OFR2 predicts that CoNi₂Ta (#123) has a D(E) averaged from about 0.2 eV below to about 0.2 eV above E_F of 0.210 states/eV per atom and a Fermi velocity averaged over the Fermi surface of 3.217 10⁵ m/s.
PET-OMat-S (machine-learned potential) gives WTeO6 (P6/mmm) (+2.4% biaxial strain in the (11-20) plane) a mean atomic volume of 16.0 Å³/atom.
LDA+U gives Na3WO4 (I-42m) a D(E) averaged from about 0.2 eV below to about 0.2 eV above E_F of 0.415 states/eV per atom.
DFT-HSE06 predicts that AgTa₃ (#65) (at 8 GPa) has a D(E) averaged from about 0.2 eV below to about 0.2 eV above E_F of 0.580 states/eV per atom and a Fermi velocity averaged over the Fermi surface of 4.988 10⁵ m/s.
SevenNet-0 (machine-learned potential) gives Fe₃MnTe₄ (#111) an incompressibility of 13 GPa.
MACE-MPA-0 (machine-learned potential) gives ScTaNb (P3m1) an incompressibility of 118 GPa.
DFT-r2SCAN predicts that CoCu11 (C2/m) has an incompressibility of 162 GPa.
DFT (LDA) gives IrNi (Pm-3m) a mean atomic volume of 12.0 Å³/atom.
PBEsol+DMFT gives Ir₈Ru (#139) a max. long-lived d moment (PM state) of 0.119 Bohr magnetons, a largest instantaneous d-shell magnetic moment of 1.568 Bohr magnetons and a quasiparticle mass enhancement of 1.027.
r²SCAN+D3(BJ) gives anorpiment (As₂S₃) (#2) (at 2 GPa) a unit-cell parameter a of 5.686 Å, a length of lattice vector b of 8.465 Å, a c-axis length of 9.834 Å, a calculated density of 3.634 g/cm^3, a mean nearest-neighbour (NN) spacing of 2.252 Å and a shortest As–X distance (X in the first shell) of 2.245 Å. When As2S3 (P-1) is measured, a = 5.758, b = 8.717, c = 10.268 Å (single crystal, single-crystal X-ray diffraction, on the paper's own axes). When As2S3 (orpiment, P21/c) at ambient pressure is measured, the density is 3.43 g/cm³ (298 K).
r²SCAN+rVV10 gives Se₄VW (#35) an E_f of -0.68 eV atom⁻¹.
MACE-MPA-0 (machine-learned potential) predicts that AlGd₂Rh₃ (#166) has an arithmetic mean of the Voigt and Reuss shear moduli of 43.97 GPa, a VRH Young's modulus of 118.2 GPa, an elastic stiffness coefficient c11 of 196.6 GPa, an elastic stiffness coefficient c12 of 83.62 GPa, an elastic stiffness coefficient c13 of 92.59 GPa and an elastic stiffness coefficient c33 of 211.8 GPa.
DFT-r2SCAN gives Ti2Au3 (Cmcm) a calculated density of 13.50 g/cm^3, a mean nearest-neighbour (NN) spacing of 2.804 Å, a unit-cell parameter a of 14.43 Å, a length of lattice vector b of 4.945 Å, a c-axis length of 4.736 Å and an average of the 12 shortest interatomic distances from the Au site of 2.885 Å.
BLYP+D3 gives ClF₆K (#166) (+1.6% biaxial strain in the (11-20) plane, other dimensions held) (remark: doubtful) a hole eff. mass (directional harmonic avg.) of 4.133 m₀.
r²SCAN0 gives Sn2HgZnS4 (Cm) a calculated smallest direct gap of 1.895 eV.
DFT-r2SCAN predicts that orthorhombic SiSr₂ has a m_e* of 0.25 m₀.